First-principles data

tetragonal PtS; HSE06; computed band gap: 1.66 eV; vs expt.: band gap 0.64 eV (thermal gap)
hcp Ti, -1.5% biaxial strain in the (0001) plane; revPBE; computed band gap: 0.00 eV; vs expt.: unstrained Ti (P63/mmc): band gap 0 eV (a metal, no gap)
fcc Cu, +2.25% biaxial strain in the (001) plane; r2SCAN; computed band gap: 0.00 eV; vs expt.: unstrained Cu (Fm-3m): band gap 0 eV (a metal, no gap)
D022 Al3Ta (space group I4/mmm, #139); rev-vdW-DF2; computed band gap: 0.00 eV; vs expt.: band gap 0 eV (metallic, no gap)
BN (space group F-43m, #216); HSE06@PBE; computed band gap: 5.87 eV; vs expt.: band gap 6.4 eV (cubic)
Cd2ZnS3 (space group Imm2); GLLB-SC; computed band gap: 2.63 eV
beta-BeO; mBJ; computed band gap: 9.30 eV; vs expt.: BeO (P63mc): band gap 10.59 eV (ground-state structure, not zinc-blende)
ScCuS2 (space group P3m1), +0.8% uniaxial strain along [0001]; B3LYP; computed band gap: 2.07 eV; vs expt.: unstrained ScCuS2 (P3m1): band gap 1.8 eV (optical absorption)
antifluorite Na2S (space group Fm-3m); HSE06@PBE; computed band gap: 3.50 eV
gamma-CuI (space group F-43m); GW (G0W0 from PBE); computed band gap: 2.03 eV; vs expt.: band gap 3.12 eV
calcite-type BGaO3; PBEsol; computed band gap: 4.16 eV
KF (space group Fm-3m); r2SCAN; computed band gap: 6.95 eV; vs expt.: band gap 10.7 eV (rocksalt)
MgO (space group Fm-3m), -2.4% biaxial strain in the (001) plane; GW (G0W0 from PBE); computed band gap: 7.49 eV; vs expt.: unstrained MgO (Fm-3m): band gap 7.8 eV
fluorite-type AuIn2, -1% uniaxial strain along [001]; PBE; computed band gap: 0.00 eV; vs expt.: unstrained AuIn2 (Fm-3m): band gap 0 eV (a metal, no gap)
CsF4H2K (space group I422, #97); LDA; computed band gap: 6.19 eV
NaN3 (space group R-3m), -1.6% biaxial strain in the (0001) plane; r2SCAN; computed band gap: 4.36 eV